DFT results

PBEsol gives Cs$_{5}$AuO$_{2}$Te (P4/mmm, tetragonal) (remark: doubtful) a static dielectric constant of 10.9.
PBEsol predicts that Na3LuCl6 (R-3) has a static dielectric constant of 6.6.
PBEsol gives Zn$_{2}$P$_{2}$O$_{7}$ (P2$_{1}$/c, monoclinic) a static dielectric constant of 9.5. Measurements on Zn2P2O7 (α, C2/c) find a static permittivity of 7.5 (ceramic, at microwave frequencies, sintered at 875 C for 2 h).
PBEsol gives RbAlPH (P6$_{3}$mc, hexagonal) a static dielectric constant of 8.6.
PBEsol predicts that Na$_{2}$PdO$_{3}$ (C2/m, monoclinic) has a static dielectric constant of 11.2.
PBEsol predicts that B2PAs (P3m1) (-1.2% biaxial strain in the (0001) plane) has a static dielectric constant of 9.6.
PBEsol gives langasite-type Sr$_{3}$Al$_{3}$Si$_{2}$NbO$_{14}$ a static dielectric constant of 12.5.
PBEsol predicts that Ga$_{2}$Hf$_{2}$O$_{7}$ (C2/m, monoclinic) has a static dielectric constant of 21.5.
PBEsol predicts that orthorhombic Li2RbBrCl2 (Immm, orthorhombic) (remark: doubtful: two programs disagree under PBEsol) has a static dielectric constant of 31.8.
r2SCAN predicts that BaB$_{2}$O$_{4}$ (R3c, rhombohedral) (-1% axial strain in the [0001] direction) has a static dielectric constant of 7.5. Experimentally, unstrained BaB2O4 (β, R3c) has a static permittivity of 8.1 (single crystal, along c, unclamped).
r2SCAN predicts that Li$_{2}$ZnTi$_{3}$O$_{8}$ (P2$_{1}$3, cubic) (under biaxial strain of +0.8% in the (001) plane) has a static dielectric constant of 30.7. Experimentally, unstrained Li2ZnTi3O8 (alloy, P4332) has a static permittivity of 26.8 (Hakki-Coleman microwave resonator).
PBEsol gives GaAl$_{5}$As$_{6}$ (Pmm2, orthorhombic) (under biaxial strain of -1.2% in the (001) plane) a static dielectric constant of 12.1.
PBEsol predicts that β-cristobalite-type GeO$_{2}$ (I$\bar{4}$2d, tetragonal) has a static dielectric constant of 5.2. In experiments on GeO2 (P42/mnm), the static permittivity is 14.5 (single crystal, in the basal plane, infrared reflectance).
PBEsol gives Cs$_{2}$UO$_{2}$Cl$_{4}$ (C2/m, monoclinic) (under biaxial strain of +3% in the (010) plane) a static dielectric constant of 8.0.
r2SCAN gives Ba4Ta2O9 (P63/m) (-1.2% uniaxial strain along [1-100]) a static dielectric constant of 16.7.
PBEsol predicts that UO3 (P212121) (+5.4% shear strain between [100] and [010]) has a static dielectric constant of 27.2.
PBEsol predicts that CuBiO$_{2}$ (P2$_{1}$/m, monoclinic) (under biaxial strain of -0.75% in the (001) plane) (remark: doubtful) has a static dielectric constant of 24.7.
PBEsol gives LiLuNiGe (F$\bar{4}$3m, cubic) (remark: doubtful) a static dielectric constant of 28.0.
PBEsol predicts that Mg$_{6}$SnO$_{8}$ (Fm$\bar{3}$m, cubic) has a static dielectric constant of 10.0.
r2SCAN predicts that C$_{12}$H$_{30}$I$_{4}$N$_{2}$ (C2/m, monoclinic) (pressure: 1.5 GPa) has a static dielectric constant of 7.0.
PBEsol+D3(BJ) predicts that cubic perovskite LiBaH$_{3}$ has a static dielectric constant of 12.6.
PBEsol predicts that ordered Mg$_{0.25}$Zn$_{0.75}$Se (P$\bar{4}$3m, cubic) has a static dielectric constant of 9.5.
PBEsol predicts that ScPO$_{4}$ (Cmcm, orthorhombic) has a static dielectric constant of 12.0.
r2SCAN+D3(BJ) gives ordered Sn$_{1.5}$SiGe$_{0.5}$N$_{4}$ (Cm, monoclinic) a static dielectric constant of 20.0.
r2SCAN+D3(BJ) predicts that C$_{12}$H$_{16}$HgN$_{2}$S$_{8}$ (C2/m, monoclinic) has a static dielectric constant of 6.1.
PBEsol gives PbAgTeF (P4/nmm) a static dielectric constant of 62.6.
SG4 predicts that RbVN$_{2}$ (Fd$\bar{3}$m, cubic) (remark: doubtful) has a static dielectric constant of 65.6.
N12 predicts that SrPbMgH$_{6}$ (P3m1, trigonal) has a static dielectric constant of 41.3.
PBEsol gives AuAlGeSe$_{4}$ (I$\bar{4}$, tetragonal) (remark: doubtful) a static dielectric constant of 13.9.
PBEsol predicts that SnSb$_{2}$O$_{6}$ (P$\bar{3}$1m, trigonal) has a static dielectric constant of 24.0.
PBEsol predicts that MgBeSe$_{2}$ (P3m1, trigonal) has a static dielectric constant of 8.2.
PBEsol predicts that ordered Cs$_{0.75}$Rb$_{0.25}$Br (Im$\bar{3}$m, cubic) has a static dielectric constant of 8.7.